First-principles data

* orthorhombic Sn₂CuAu (Imm2): PBEsol lattice constant a 4.272 angstrom, lattice constant b 10.49 angstrom, c-axis lattice parameter 7.299 angstrom, D_calc 10.11 g cm⁻³, nearest-neighbor distance averaged over all atoms 2.641 angstrom, shortest nearest-neighbor distance 2.473 angstrom
* rhombohedral FeBi₂LaO₆ (R3): PBEsol lattice constant a 5.910 angstrom, c-axis lattice parameter 14.57 angstrom
* rhombohedral CdGeSe₃ (R3m): rVV10 lattice constant a 3.990 angstrom, c-axis lattice parameter 25.82 angstrom, D_calc 5.905 g cm⁻³, nearest-neighbor distance averaged over all atoms 2.743 angstrom, avg. interlayer spacing 8.607 angstrom
* SnGe3 (R3m): PBEsol lattice constant a 4.174 angstrom, c-axis lattice parameter 20.49 angstrom, D_calc 5.423 g cm⁻³, nearest-neighbor distance averaged over all atoms 2.511 angstrom, closest contact distance among atoms other than hydrogen 2.460 angstrom
* Cs2TiF6 (P-3m1): PBEsol (remark: doubtful) lattice constant a 6.150 angstrom, c-axis lattice parameter 4.997 angstrom [observed: a = 6.213, c = 5.004 Å (295 K, diffraction)]
* trigonal ordered Sn₀.₅Ge₀.₅C (P3m1): PBE lattice constant a 3.429 angstrom, c-axis lattice parameter 11.25 angstrom
* Cd5ZnSSe5 (Pm): PBE lattice constant a 7.428 angstrom, lattice constant b 4.271 angstrom, c-axis lattice parameter 10.53 angstrom
* tetragonal ordered Hf₀.₇₅Zr₀.₂₅O₂ (I4̄2m), Si atom occupying a Hf lattice site (site 2 of 2), 1 in every 12 substituted: PBE lattice constant a 5.072 angstrom, c-axis lattice parameter 10.43 angstrom, average nearest-neighbor distance at the 4-coordinate dopant site 1.698 angstrom, relative change in mean atomic volume -1.072 %
* orthorhombic AlSb (Cmc2₁), Te atom occupying a Sb lattice site, 25% Te doping, +0.5% biaxial strain in the (112̄0) plane: PBEsol lattice constant a 4.440 angstrom, lattice constant b 7.570 angstrom, c-axis lattice parameter 7.196 angstrom, average nearest-neighbor distance at the 4-coordinate dopant site 2.719 angstrom, relative change in mean atomic volume 2.426 %
* willemite-II Si₃N₄, O atom occupying a N lattice site, O doping level: 6.25%: r2SCAN lattice constant a 6.459 angstrom, average nearest-neighbor distance at the 3-coordinate dopant site 1.817 angstrom, relative change in mean atomic volume 0.789 %
* orthorhombic ordered PbS₀.₇₅Se₀.₂₅ (Pmmm), I atom occupying a Se lattice site, 1 in every 4 substituted: r2SCAN lattice constant a 4.241 angstrom, lattice constant b 6.073 angstrom, c-axis lattice parameter 8.667 angstrom, average nearest-neighbor distance at the 6-coordinate dopant site 3.234 angstrom, relative change in mean atomic volume 1.905 %
* TiGeO4 (Cmmm): r2SCAN lattice constant a 6.389 angstrom, lattice constant b 6.426 angstrom, c-axis lattice parameter 2.902 angstrom